{"formula": "CsNO3", "sg": "Pmmn", "measured": "CsNO3 (P31): formation enthalpy -506.1 kJ/mol (298.15 K, National Bureau of Standards evaluation of thermochemical measurements)", "xc": "PBEsol", "heat of formation [eV/atom]": -1.1}